compound & space group & case & method & remark & result & experiment \\
\hline
Sb$_{2}$OS$_{2}$ & - & 2D sheet, +2.4% in-plane uniaxial strain perpendicular to the shortest lattice vector & r²SCAN & - & computed band gap 2.32 eV & - \\
Cd$_{2}$SeTe & #156 & - & LDA & - & lattice constant a 4.398 Å; lattice constant c 7.206 Å; density 5.936 g/cm³; mean distance to the nearest neighbour 2.654 Å; shortest distance from Te to its first shell of neighbours 2.745 Å; longest distance from Te to its first shell of neighbours 2.784 Å & - \\
Sb$_{2}$Sc$_{5}$N$_{7}$ & #119 & - & GGA-PBEsol & - & formation energy -0.95 eV per atom & - \\
tin oxide (SnO) & - & 2D sheet & MS2 & - & ionization potential 5.76 eV & - \\
Sn$_{2}$OF$_{2}$ & #12 & +1.6% (100) biaxial strain & rev-vdW-DF2 & - & lattice constant a 9.094 Å; lattice constant b 8.032 Å; lattice constant c 5.262 Å; density 5.089 g/cm³; mean distance to the nearest neighbour 2.136 Å; shortest distance from O to its first shell of neighbours 2.082 Å & Sn2OF2 (C2/m): a = 9.296, b = 8.076, c = 5.074 Å (diffraction structure determination, on the paper's own axes); unstrained Sn2OF2 (C2/m): density = 5.11 g/cm³ (single crystal, measured density) \\
ZnCd$_{2}$S$_{2}$Se & #44 & - & GGA-PBEsol & - & mean electron effective mass 0.10 electron masses & - \\
ilmenite SnCdO$_{3}$ & #148 & +1.5% [0001] uniaxial strain & PET-OMat-S (machine-learned potential) & - & volume 13.7 Å³ per atom & - \\
barium lead zirconium oxide (BaPbZr$_{2}$O$_{6}$) & #38 & +4.5% equibiaxial strain in (001), other strain components zero & MACE-MPA-0+D3(BJ) (machine-learned potential) & - & energy relative to the unstrained cell 59.81 meV/atom; mean in-plane stress, positive in tension 12.71 GPa & - \\
potassium palladium chloride (K$_{2}$PdCl$_{6}$) & #225 & - & GGA-PBE & without LO-TO splitting & highest zone-center phonon frequency 328 cm⁻¹ & - \\
SnGe2Si3N8 & Pm & - & MACE-MPA-0 (machine-learned potential) & - & shear modulus (Hill average) 74.93 GPa; Young's modulus (Hill average) 193.6 GPa; Poisson's ratio (Hill average) 0.292; Vickers hardness (empirical estimate) 11.31 GPa; longitudinal speed of sound in a polycrystal 7.538 km/s; transverse speed of sound in a polycrystal 4.088 km/s & - \\
HfSiO$_{4}$ & #65 & - & GW (G₀W₀@PBE) & - & computed band gap 3.75 eV & HfSiO4 (amorphous): band gap = 6.0 eV \\
SnZn$_{2}$GeO$_{6}$ & #146 & at 4 GPa & GGA-PBEsol & - & computed smallest direct gap 2.047 eV & - \\